With PET-OMat-S (machine-learned potential), we obtain for RhCo4 [R-3m] an arithmetic mean of the Voigt and Reuss shear moduli of 102.8 GPa, a VRH-averaged elastic modulus E of 258.1 GPa, a c11 of 347.7 GPa, a c12 of 106.9 GPa, a c13 of 78.46 GPa and a c33 of 360.1 GPa.
With GGA-PBEsol, we obtain for GdAl2Si2 [P-3m1] a net spin moment of 1.40 Bohr magnetons per atom.
Calculations on alpha-cristobalite GeO2 [P41212] with HSE06 hybrid DFT yield a calculated E_gap of 5.55 eV. In experiments on GeO2 (rutile, P42/mnm), the band gap is 4.6 eV (single crystal, spectroscopic ellipsometry).
Calculations on the (010) surface of Pd6ZnIn5 [C2/m] (6.8 Å film) with r2SCAN meta-GGA yield an average distance from each atom to its closest neighbor of 2.697 Å, a film thickness measured between the outermost atomic centers of 4.803 Å and a shortest interatomic contact of 2.583 Å.
With HSE06 hybrid DFT, we obtain for Cr substituting for Sn in orthorhombic SrSnO3 [Pnma] (1 in 8) (remark: doubtful) a calculated maximum bandgap in the neighbourhood of the Fermi energy of 2.696 eV. When SrSnO3 (Pnma) is measured, the optical gap is 3.88 eV (298 K, direct allowed transition, undoped, UV-visible absorption).
Calculations on a (0 1 0) slab of Ti3Ir2NiIn2Al [Amm2] (thickness t = 6.3 Å) with HSE06 hybrid DFT (remark: doubtful: it includes the strain energy of another functional's geometry) yield a specific surface energy of 2.05 J m-2.
Calculations on Co4PtNi3 [R3m] with GGA-PBEsol yield a V/N of 11.2 Å³ per atom.
With PET-OMat-S+D3(BJ) (machine-learned potential), we obtain for SrPtH4 [Immm] a V/N of 11.8 Å³ per atom.
With HSE06 hybrid DFT, we obtain for the (001) surface of Ca2AgIn [Pmma] (10.5 Å film) a work function Φ of 3.40 eV.
With PET-OMat-S (machine-learned potential), we obtain for W substituting for Nb in NbGe2 [P6422] (1 in 9) a ΔE_sub of 1.44 eV.
Calculations on a (1 1 0) slab of MgZrRhIn [F-43m] (thickness t = 7.0 Å) with LDA+SOC yield a specific surface energy of 1.61 J m-2.
Calculations on a (0 0 1) slab of CsTiTe2 [C2/c] (thickness t = 8.8 Å) with DFT-LDA yield an E_vac − E_CBM of 3.93 eV.
Calculations on MgTi4InN2 [P-6m2] with r2SCAN meta-GGA yield a DOS within ~0.2 eV of E_F of 0.555 states/eV per atom.
With r²SCAN+rVV10, we obtain for a neutral vacancy on the S sublattice (site 2 of 3) in TiMn2S6 [P-3m1] (36-atom supercell) a mean outward displacement of first-shell atoms from the defect site of 0.134 Å and a largest displacement magnitude among host-lattice atoms of 0.228 Å.
Calculations on TiNbWAl [F-43m] with GGA-PBEsol yield a c44 of 83.45 GPa, a ν_VRH of 0.356, a polycrystalline longitudinal elastic wave velocity v_l of 5.378 km/s, a transverse acoustic velocity v_T in polycrystalline form of 2.544 km/s and a Debye temperature Θ_D from the average sound velocity of 337.6 K.
Calculations on the (100) surface of La2YSb2 [P4/mbm] (12.5 Å film) with HSE12+SOC yield a calculated E_gap of 0.00 eV.
With GGA-PBEsol, we obtain for Ti2Ni9Sb [P4/mmm] a DOS within ~0.4 eV of E_F of 0.476 states/eV per atom.
Calculations on a Nb-for-vanadium substitution (next to 4 Pt and 10 V) in V7Pt [I4/mmm] (substitution level 1/28) with HSE06 hybrid DFT yield a DOS within ~0.4 eV of E_F of 0.580 states/eV per atom.
With BLYP, we obtain for a (010) film of CoPt3Ni3 (about 7 Å thick (on the ordered crystal's own axes), with Au for the outermost Pt) a work function Φ of 4.56 eV.
Calculations on neutral antisite Sb on the As sublattice in Al6PAsSb4 [P1] (relative to the pure elements, supercell of 48 atoms) with PET-OMat-S (machine-learned potential) yield a formation energy E_f of 0.66 eV.
With r2SCAN meta-GGA, we obtain for a neutral vacancy on the F sublattice in HgMnF6 [R-3] (32-atom supercell) a total spin moment per cell of 13 μB and a largest single-site spin moment (m_max) of 3.328 μB.
With r2SCAN meta-GGA, we obtain for PtAu8 [I4/mmm] an a-axis lattice constant of 8.712 Å, a c-axis length of 4.100 Å, a ρ of 18.90 g/cc, an average distance from each atom to its closest neighbor of 2.884 Å and a shortest interatomic contact of 2.876 Å.
With r²SCAN+D4+SOC, we obtain for Rb2AgPS4 [P-1] (remark: doubtful: it includes the strain energy of another functional's geometry) a formation energy from the elements of -0.93 eV/atom.
With rVV10, we obtain for a Se-for-S substitution (site 1 of 4) in WSnS2Te2 [P1] (substitution level 1/8) a DOS within ~0.4 eV of E_F of 0.429 states/eV per atom.